With r2SCAN+rVV10, we obtain for CsMgSScSe2 (Cmcm) an atomic volume of 27.5 A^3/atom.
With DFT-r2SCAN, we obtain for F3Pb (P42/mcm) an atomic volume of 15.9 A^3/atom.
With DFT-r2SCAN, we obtain for Mg2N5TaW (Cm) an atomic volume of 11.2 A^3/atom.
With r2SCAN+U+rVV10, we obtain for Cl6LiNiW (P2221) an atomic volume of 22.3 A^3/atom.
With DFT-HSE06, we obtain for BiCaCs (P4/nmm) an atomic volume of 45.8 A^3/atom.
Calculations on As3Cd4Rb (R-3m) with r2SCAN+rVV10 yield an atomic volume of 26.7 A^3/atom. In experiments on it, the volume is 26.70 Å³/atom (200 K, diffraction).
Calculations on PH2I2 (C2) with r2SCAN+D4 yield an atomic volume of 25.8 A^3/atom.
Calculations on chalcopyrite AgGaSe2 (I-42d) with DFT-r2SCAN yield an atomic volume of 24.9 A^3/atom. In the lab, it shows a volume of 24.42 Å³/atom (diffraction).
With DFT-r2SCAN, we obtain for Sc4AlAs (I4mm) an atomic volume of 21.2 A^3/atom.
With DFT-r2SCAN, we obtain for CuNbO3 (R3c) an atomic volume of 11.1 A^3/atom. Experiment gives CuNbO3 (C2/m) a volume of 13.54 Å³/atom (diffraction).
With HSEsol, we obtain for Ba3S4SiTe (I4/mcm) an atomic volume of 28.5 A^3/atom.
With DFT-r2SCAN, we obtain for La2N5NbSi (Cc) an atomic volume of 13.7 A^3/atom.
Calculations on AuCl (P42/ncm) with r2SCAN+D4 yield an atomic volume of 24.9 A^3/atom.
With r2SCAN+rVV10, we obtain for Bi2Ca3 (P-3m1) an atomic volume of 35.0 A^3/atom.
With DFT-r2SCAN, we obtain for ordered Cd0.75Zn0.25 (R-3m) an atomic volume of 20.4 A^3/atom.
Calculations on GaZrTe (I4/mmm) with DFT-r2SCAN yield an atomic volume of 21.7 A^3/atom.